{"compound": "WS2", "space_group": "P42/mnm", "system": "on the lattice of SnS2", "method": "PBEsol", "density of states within about 0.2 eV of the Fermi level [states/eV per atom]": 1.247}
{"compound": "TiWRuCo", "space_group": "P4mm", "method": "PBEsol", "density of states within about 0.2 eV of the Fermi level [states/eV per atom]": 0.789, "mean Fermi velocity [10⁵ m/s]": 3.227, "spin polarisation near the Fermi level [%]": -7.15, "largest spin moment on one atom [μB]": 0.689}
{"compound": "double perovskite Ba2CoMoO6", "system": "at 4.5 GPa", "method": "LAK", "density of states within about 0.2 eV of the Fermi level [states/eV per atom]": 0.457, "spin polarisation near the Fermi level [%]": -100, "largest spin moment on one atom [μB]": 2.764, "lab value": "Ba2CoMoO6 (Fm-3m) at ambient pressure: ordered moment = 2 μB (for Co, 4 K, neutron diffraction)"}
{"compound": "PtNi3GeSi3", "space_group": "Pm", "system": "+1.6% biaxial strain in the (001) plane", "method": "rVV10", "density of states within about 0.2 eV of the Fermi level [states/eV per atom]": 0.331, "energy relative to the unstrained cell [meV/atom]": 4.687, "mean in-plane stress, positive in tension [GPa]": 3.374}
{"compound": "ZrCuAl2", "space_group": "P4/nmm", "method": "r2SCAN", "density of states within about 0.2 eV of the Fermi level [states/eV per atom]": 0.381}
{"compound": "RuCo5", "space_group": "P2/m", "system": "-0.5% uniaxial strain along [010]", "method": "PBE", "density of states within about 0.2 eV of the Fermi level [states/eV per atom]": 1.403, "spin polarisation near the Fermi level [%]": -44.60, "largest spin moment on one atom [μB]": 1.732, "energy relative to the unstrained cell [meV/atom]": 0.255, "uniaxial stress, positive in tension [GPa]": -1.411}
{"compound": "WMoN2Cl2", "space_group": "P-6m2", "system": "at 5 GPa", "method": "LDA", "density of states within about 0.2 eV of the Fermi level [states/eV per atom]": 0.610}
{"compound": "Ca2PdO2Cl2", "space_group": "I4/mmm", "system": "on the lattice of Ca2CuO2Cl2", "method": "PBEsol", "remark": "doubtful", "density of states within about 0.2 eV of the Fermi level [states/eV per atom]": 0.219}